rhombohedral BN, sheet, 1 ML / HSE06 / calculated E_g 5.6 eV; vs measured: BN (R3m): optical gap 6.15 eV (film, 1 layer, 4 K, deep-UV reflectance contrast)
CsCl-type TaW / LDA (remark: doubtful: it includes the strain energy of another functional's geometry) / formation energy per atom -0.1 eV atom⁻¹
CuNi3 (Pm-3m) / r²SCAN / largest atomic spin magnetic moment 0.607 Bohr magnetons
InGaS2 (P3m1) / PBE+D3(BJ) / formation energy per atom -0.6 eV atom⁻¹
RuNiAl6 (P-6m2), neutral antisite nickel on the aluminum sublattice (next to 7 Al, 1 Ni and 3 Ru), 32 atoms per supercell / PBE / density of states within about 0.4 eV of the Fermi energy 0.246 states/eV per atom
Hf6CN5(100) surface (C2/m), film thickness 13.5 Å / r²SCAN / mean distance to the closest neighbouring atom 2.208 Å / height difference between the highest and lowest nuclei in the film 11.45 Å / shortest nearest-neighbor distance 2.099 Å
In2Al2As3Sb (R3m), neutral antisite indium on the antimony sublattice, 32-site supercell, all Δμ = 0 relative to the elemental phases / MACE-MPA-0+D3(BJ) (machine-learned potential) / E_f 1.0 eV
calcite-type GaBO3, neutral antisite boron on the gallium sublattice, 40 atoms per supercell / r²SCAN / calculated maximum gap around the Fermi energy 4.506 eV / calculated energy gap between occupied and unoccupied states 4.506 eV
KAlTi2O6(110) surface (Amm2), film thickness 4.3 Å / HSE06 / conduction band minimum below the vacuum level 2.5 eV
GeSi2 (P1), Al substituting for Ge (next to 1 Ge and 3 Si), 1 in 8 / PET-OMat-S (machine-learned potential) / substitutional energy 0.5 eV
In5GaP6 (P31m) / PBE / electron effective mass 0.05 m_e
K4ICl3 (Pm-3m) / PBE0 / calculated E_g 6.5 eV
ZnSiN2 (P3m1), (11-20) surface, 4.6 Å film / PBE / surface energy 1.2 J m⁻²
BaSrAu4O8 (I-4) / B3LYP / calculated E_g 3.3 eV
Mg2Mn3AlSe8 (R-3m) / PBEsol / a-axis lattice constant 7.563 Å / c lattice constant 18.55 Å
alpha-quartz GeO2(0001) surface (P3_121), film thickness 9.4 Å / HSE06@PBE / calculated E_g 5.0 eV; vs measured: bulk GeO2 (hexagonal, quartz type, P3121): band gap 6.6 eV
VMoN2(10-10) surface (P6_3/mmc), film thickness 9.7 Å / LDA / density of states within about 0.2 eV of the Fermi energy 0.572 states/eV per atom
TiRuGe2O8 (Imm2) / PBE / ρ 5.663 g/cm^3 / mean distance to the closest neighbouring atom 1.921 Å / a-axis lattice constant 6.405 Å / cell parameter along the b axis 6.420 Å / c lattice constant 6.021 Å / mean nearest-neighbour (NN) distance of ruthenium for a coordination number of 6 1.987 Å
RhIrO4(100) surface (Cmmm), film thickness 12.8 Å / PBE / mean distance to the closest neighbouring atom 1.966 Å / height difference between the highest and lowest nuclei in the film 12.07 Å / shortest nearest-neighbor distance 1.924 Å
NbWAl6 (P4/mmm), neutral Al vacancy (next to 8 Al, 2 Nb and 2 W), 32-atom cell / PBEsol / density of states within about 0.4 eV of the Fermi energy 0.280 states/eV per atom
PtPdSi(100) surface (C2/m), film thickness 6.5 Å / optB88-vdW / WF 4.7 eV
HfTaTe4 (P2/m), Bi substituting for Te (next to 2 Hf and 1 Ta), 1 in 16 / rev-vdW-DF2 / substitutional energy 1.3 eV
HfSSe (P2/m), sheet, 1 ML / HSE06@PBE / calculated E_g (direct) 1.640 eV
InSe (R3m), sheet, 3 monolayers / PBE+D3(BJ) / calculated E_g 0.8 eV; vs measured: InSe (gamma, layered, R3m): optical gap 1.9 eV (few layers, 2 layers, photoluminescence)
hexagonal CdSe(10-10) surface, film thickness 15.2 Å / PBEsol / conduction band minimum below the vacuum level 4.8 eV; vs measured: CdSe (wurtzite, P63mc): electron affinity 4.95 eV (300 K)
In4TeSe2S (P3m1), neutral antisite tellurium on the selenium sublattice (site 1 of 2), 32-site supercell, all Δμ = 0 relative to the elemental phases / PBE+D3(BJ) / E_f 0.5 eV
Al3AsSb2 (P3m1), Te substituting for Sb (site 1 of 4), 1 in 12 / PBE / calculated maximum gap around the Fermi energy 0.259 eV / calculated energy gap between occupied and unoccupied states 0.000 eV
BiSi2NbO8(100) surface (I-4m2), film thickness 3.4 Å / PBE / mean distance to the closest neighbouring atom 1.726 Å / height difference between the highest and lowest nuclei in the film 2.604 Å / shortest nearest-neighbor distance 1.623 Å
BaFeNiAl9 (P-6m2) / PBEsol / density of states within about 0.4 eV of the Fermi energy 0.279 states/eV per atom
tetragonal Heusler FeRh2Sb(100) surface, film thickness 6.1 Å / MACE-MPA-0 (machine-learned potential) / surface energy 1.5 J m⁻²
bcc In(111) surface, film thickness 7.7 Å / PBE (remark: doubtful) / density of states within about 0.2 eV of the Fermi energy 0.450 states/eV per atom
BaTaO3 (Pm-3m), Sr substituting for Ba, 1 in 8 / PBE / a-axis lattice constant 4.121 Å / average distance from the impurity site to the 12 nearest atoms 2.884 Å / change in cell volume per atom -0.580 %